Calculated properties

| Formula | Symmetry | measured | Method | Remark | K/μ | Speed of longitudinal sound waves [km/s] | Transverse sound velocity [km/s] | Average speed of sound [km/s] | Debye temperature [K] | Amorphous limit of the lattice thermal conductivity [W m-1 K-1] |
|---|---|---|---|---|---|---|---|---|---|---|
| Ga27As26N | F-43m | - | DFT-r2SCAN | - | 1.53 | 5.10 | 3.01 | 3.34 | 353 | 0.78 |
| TiTaN | Pnma | - | DFT-r2SCAN | metallic, and in good metals electrons carry most of the heat | 2.12 | 6.02 | 3.24 | 3.62 | 461 | 1.3 |
| SrAgGe | P-6m2 | - | DFT-r2SCAN | metallic, and in good metals electrons carry most of the heat | 1.82 | 3.68 | 2.07 | 2.31 | 235 | 0.51 |
| ordered Y2Se0.5S2.5 | Immm | - | r²SCAN+rVV10 | - | 2.02 | 5.63 | 3.08 | 3.43 | 352 | 0.78 |
| ScTiCu4 intermetallic | P4/mmm | - | DFT-r2SCAN | metallic, and in good metals electrons carry most of the heat | 2.54 | 5.40 | 2.74 | 3.07 | 380 | 1.0 |
| ZrNb3 intermetallic | Immm | Nb0.75Zr0.25 (alloy, bcc, Im-3m): Debye temperature 246 K (calorimetric) | DFT-r2SCAN | metallic, and in good metals electrons carry most of the heat | 4.69 | 4.81 | 1.96 | 2.22 | 247 | 0.68 |
| ordered MnRh2Ga0.5Al0.5 | P4/mmm | - | DFT-r2SCAN | metallic, and in good metals electrons carry most of the heat | 2.23 | 5.81 | 3.08 | 3.44 | 429 | 1.2 |
| C8H2O4Cl4 | P21/c | - | r²SCAN+rVV10 | - | 1.45 | 3.50 | 2.10 | 2.32 | 290 | 0.76 |
| CoAl3 intermetallic | P63/mmc | - | DFT-r2SCAN | metallic, and in good metals electrons carry most of the heat | 1.75 | 7.65 | 4.36 | 4.85 | 602 | 1.6 |
| SrMn2(PO4)2 | P-1 | - | r²SCAN+U | - | 2.84 | 5.75 | 2.82 | 3.16 | 398 | 1.1 |
| strontium gold germanide (SrAuGe) | P-6m2 | - | DFT-r2SCAN | metallic, and in good metals electrons carry most of the heat | 2.20 | 3.45 | 1.84 | 2.05 | 208 | 0.46 |
| ZnFeF4 | Cmmm | - | r²SCAN+U | - | 3.28 | 5.95 | 2.77 | 3.12 | 407 | 1.2 |
| La3Rh2Ir7 intermetallic | R-3m | - | DFT-r2SCAN | metallic, and in good metals electrons carry most of the heat | 3.27 | 4.32 | 2.01 | 2.27 | 256 | 0.67 |
| barium manganese arsenide (BaMn2As2) | I4/mmm | Debye temperature 246 K (tetragonal ThCr2Si2-type, calorimetric, low-temperature heat capacity) | DFT-r2SCAN | - | 1.68 | 3.98 | 2.29 | 2.55 | 265 | 0.58 |
| ordered SnSe0.25S0.75 | Pm | - | r²SCAN+rVV10 | - | 1.52 | 3.36 | 1.99 | 2.21 | 224 | 0.47 |
| CaNi(CO3)2 | R-3 | - | r²SCAN+U | - | 2.30 | 7.07 | 3.71 | 4.14 | 563 | 1.7 |
| FePd4Cu4 intermetallic | I4/mmm | - | DFT-r2SCAN | metallic, and in good metals electrons carry most of the heat | 2.91 | 4.96 | 2.41 | 2.70 | 341 | 0.97 |
| Ca3MgIn12 intermetallic | P4/mmm | - | DFT-r2SCAN | metallic, and in good metals electrons carry most of the heat | 2.08 | 3.34 | 1.81 | 2.02 | 204 | 0.45 |
| strontium magnesium ruthenium germanide (SrMgRu2Ge2) | P4mm | - | DFT-r2SCAN | metallic, and in good metals electrons carry most of the heat | 1.74 | 4.37 | 2.49 | 2.77 | 302 | 0.70 |
| LaCu4 intermetallic | I-4m2 | - | DFT-r2SCAN | metallic, and in good metals electrons carry most of the heat | 3.11 | 4.14 | 1.96 | 2.21 | 258 | 0.69 |
| Eu3Rh4Al12 intermetallic | P63/mmc | - | DFT-r2SCAN | metallic, and in good metals electrons carry most of the heat | 1.46 | 5.97 | 3.57 | 3.95 | 457 | 1.1 |
| Mg6In2Ga | P-62m | - | DFT-r2SCAN | metallic, and in good metals electrons carry most of the heat | 2.23 | 4.48 | 2.37 | 2.65 | 283 | 0.66 |
| HgWO4 | C2/c | - | DFT-r2SCAN | - | 2.23 | 3.75 | 1.99 | 2.22 | 276 | 0.75 |
| VFeCoRh intermetallic | I-4m2 | - | DFT-r2SCAN | metallic, and in good metals electrons carry most of the heat | 2.44 | 5.67 | 2.92 | 3.27 | 419 | 1.2 |